BaMgBeAl2N4 (space group I4/m)
functional: an estimate of Ce³⁺'s light (PBEsol ΔSCF and a learned potential's force constants)
estimated Stokes shift of the Ce³⁺ emission: 0.13 eV
estimated PL linewidth of each Ce(III) doublet component at T = 300 K: 154 meV

rubidium tantalum nitride (RbTaN₂) (space group Pna2₁, orthorhombic)
functional: DD-RSH-CAM with spin-orbit coupling
computed band gap: 3.95 eV
lab value: RbTaN2 (Pbca): band gap = 2.5 eV (powder, diffuse reflectance)

rhenium manganese boride (Re₇MnB₁₆) (space group P-6m2, hexagonal)
functional: DFT-r2SCAN
max. atomic moment: 1.14 μB
μ0M: 0.00 T
unsigned degree of spin polarisation at EF: 0.00 %
energy of the lowest non-ferromagnetic order relative to the ferromagnetic state: -39 meV per magnetic atom

scandium molybdenum oxide (Sc₃MoO₇) (space group C222₁, orthorhombic)
functional: r2SCAN+U
enthalpy of formation: -3.26 eV/atom

silver chromium tin telluride (Ag₄CrSn₃Te₈) (space group R-3m, rhombohedral), (02-21) surface
functional: DFT-r2SCAN
remark: perhaps lowered by a distortion
surface energy per unit area: 0.34 J/m²

Rb2CaSnO4 (space group Pbcm), (001) surface
functional: r2SCAN+rVV10
semilocal IP: 1.47 eV
semi-local DFT electron affinity (EA): -1.86 eV

Li6TaSb17O48 (space group C2)
functional: DFT-HSE06
enthalpy of formation: -1.54 eV/atom

Y-Au-Zn-Pb compound Y₄Au₃ZnPb₄ (space group P-43m, cubic)
functional: DFT-r2SCAN
mean atomic volume: 26.0 Å^3/atom